First-principles data

When bulk Pt (Fm-3m) is measured, the band gap is 0 eV (a metal, no gap). We ran DFT-PBEsol on the (110) surface of Pt (space group Fm-3m) (15.2 Å film) and found that its calculated band gap is 0.0 eV.
When ordered Sc0.8Al0.1In0.1N (space group P2/m, monoclinic) is calculated with PET-OMAD-S (machine-learned potential), the shear modulus (Hill average) is 141.4 GPa, the Young's modulus (Hill average) is 342.0 GPa, the highest zone-centre vibration of the computed cell is 675.6 cm⁻¹, the energy of mixing from Sc4InN5 and Sc4AlN5 in the R-3m structure is 10.55 meV/atom, the Poisson's ratio (Hill average) is 0.209 and the longitudinal speed of sound in a polycrystal is 8.918 km/s.
We ran WC on the (001) surface of rutile CrO2 (space group P42/mnm) (7.3 Å film) (remark: doubtful: the gap is so narrow that the bands may be crossed or inverted) and found that its calculated band gap is 0.1 eV.
We ran PET-MAD-S 1.6 (machine-learned potential) on ordered CdSe0.375S0.125Te0.5 (space group P3m1, trigonal) and found that its bulk modulus is 43 GPa.
We ran WC on orthorhombic nickel germanide (0 1 0) (film thickness 3.4 Å) and found that its calculated band gap is 0.0 eV.
When ordered Hf0.5Zr0.5N (11-20) (space group P-6m2, hexagonal) (film thickness 6.3 Å) is calculated with DFT (r2SCAN), the mean distance to the nearest neighbour is 2.123 Å, the distance between the film's outermost nuclei is 4.741 Å and the shortest distance between two atoms is 2.057 Å.
When the (11-20) surface of VWCN (space group R3m) (4.5 Å film) is calculated with DFT-PBEsol, the surface energy is 2.7 J/m².
When Cl substituting for S (Cl_S) (next to 3 Mo) in ordered W0.75Mo0.25S0.5Se1.5 (space group P3m1, trigonal) (sublattice concentration 1/6) is calculated with PBE+D3(BJ), the calculated gap between filled and empty levels is 0.000 eV.
When ordered W0.5Mo0.5Se0.75Te1.25 (space group Pm, monoclinic) is calculated with r2SCAN+D3(BJ), the density of states within about 0.4 eV of the Fermi level is 0.247 states/eV per atom.
As measured, ZrSi (phase not stated) has a formation enthalpy of -35.4 kcal/mol (298 K). When beta-ZrSi (space group Cmcm) is calculated with DFT-PBEsol, the formation energy is -1.0 eV per atom.
We ran DFT-PBE on a two-dimensional crystal of ordered GeSe0.5S0.5 and found that its highest zone-centre vibration of the computed cell is 308.9 cm⁻¹ and its energy of mixing from GeSe and GeS as such sheets is 4.530 meV/atom.
When P substituting for N (P_N) in MoN (molybdenum mononitride) (space group P3m1, trigonal) (sublattice concentration 1/18) is calculated with DFT-PBE, the lattice constant a is 2.903 Å, the lattice constant c is 2.869 Å, the mean distance from the doped site to its 6 nearest neighbours is 2.335 Å and the change in volume per atom is 2.710 %.
When a neutral vacant As site (Vac_As) in InAs (indium arsenide) (32 atoms/cell) is calculated with DFT-PBE, the mean outward shift of the defect site's first shell of neighbours is -0.233 Å and the largest shift of a host atom is 0.233 Å.
We ran DFT (r2SCAN) on Ag substituting for Cd (Ag_Cd) (site 2 of 2) in Cd2SeSO8 (space group Pm, monoclinic) (sublattice concentration 1/4) and found that its largest spin moment on one atom is 0.483 μB.
We ran MACE-MPA-0 (machine-learned potential) on TiNiSi (titanium nickel silicide) (space group P4/nmm, tetragonal) and found that its elastic constant C44 is 70.96 GPa.
We ran DFT-PBE on Li3Na3Cl4I2 (1 1 0) (space group P2/m, monoclinic) (film thickness 6.9 Å) (remark: doubtful: it includes the strain energy of another functional's geometry) and found that its surface energy is 0.2 J/m².
In the lab, bulk SiC (3C, F-43m) shows a band gap of 2.36 eV (approximate). When β-silicon carbide (1 1 0) (hydrogen-terminated film, 9.3 Å thick) is calculated with hybrid DFT (HSE06), the calculated band gap is 3.0 eV.
As measured, the (110) surface of GaP (F-43m) has an ionisation energy of 6.01 eV ((110) face). When the (1 1 0) surface plane of GaP (gallium phosphide) (film thickness 15.4 Å) is calculated with WC, the ionization energy is 5.3 eV.
We ran hybrid DFT (HSE06) on Mn substituting for Li (Mn_Li) in α-LiSiNO (sublattice concentration 1/8) and found that its calculated gap between filled and empty levels is 1.656 eV, its net spin moment of the cell is 4 μB and its largest spin moment on one atom is 3.666 μB.
Experimentally, MgZn2O3 (alloy, P63mc) has a band gap of 3.99 eV (film, optical transmission). We ran hybrid DFT (HSE06) on the (010) surface of MgZn2O3 (space group Imm2) (14.7 Å film) and found that its calculated band gap is 3.2 eV.
In the lab, Sb2Se1.5Te1.5 (alloy) shows an optical gap of 0.09 eV (optical properties). When Sb4Se3Te3 (space group Pmn21) is calculated with HSE06@PBE (remark: doubtful: the k-points may have missed a band edge, or a crossing of bands), the calculated band gap is 0.6 eV.
When YLuCl6 (yttrium lutetium chloride) (space group C2, monoclinic) is calculated with PET-MAD-S 1.6+D3(BJ) (machine-learned potential), the volume is 29 Å³ per atom.
When a neutral Ga-on-In antisite in GaAl2InO6 (space group R3) (40-atom cell, from the pure elements) is calculated with DFT (LDA) (remark: doubtful: it includes the strain energy of another functional's geometry), the formation energy is -0.7 eV.
We ran PBE+D3(BJ) on SbI3Cl5F3 (space group P1, triclinic) and found that its density is 3.404 g/cm³, its mean distance to the nearest neighbour is 2.247 Å, its lattice constant a is 6.926 Å, its lattice constant c is 7.619 Å, its mean distance from Cl to its nearest neighbour is 2.362 Å and its mean distance from F to its nearest neighbour is 1.997 Å.
We ran DFT-PBE on Bi substituting for Mo in WMoSTe3 (space group P3m1) (1 in 4) (remark: doubtful: it includes the strain energy of another functional's geometry) and found that its substitution energy is 3.5 eV.
When ordered Mg0.25Hg0.25Zn0.5S (11-20) (space group P3m1, trigonal) (film thickness 7.8 Å) is calculated with HSE06@PBE, the ionization energy is 6.8 eV.
When CoFeCrScO6 (space group R3, rhombohedral) is calculated with DFT (r2SCAN), the largest spin moment on one atom is 3.874 μB and the energy of mixing from Cr2FeCoO6 and Sc2FeCoO6 in the R3 structure is -31.38 meV/atom.
We ran SCAN on ordered InSe0.5S0.5 (1 0 0) (space group Pmn21, orthorhombic) (film thickness 6.1 Å) (remark: doubtful: it includes the strain energy of another functional's geometry) and found that its surface energy is 0.6 J/m².
We ran hybrid DFT (HSE06) on Al2InSbAs2 (1 0 0) (space group Imm2, orthorhombic) (film thickness 10.5 Å) and found that its calculated smallest direct gap is 1.547 eV.
We ran DFT (LDA) on a two-dimensional crystal of PtMoS3Se (space group Pm, monoclinic) (3-layer) (remark: doubtful) and found that its work function is 5.7 eV.
We ran DFT-PBEsol on α-tin (0 0 1) (hydrogen-terminated film, 9.8 Å thick) and found that its distance between the film's outermost nuclei other than H is 8.041 Å and its shortest distance between two atoms other than H is 2.806 Å.
We ran optB88-vdW on Ti5NbN6 (space group C2/m) (remark: doubtful: it includes the strain energy of another functional's geometry) and found that its formation energy is -1.9 eV per atom.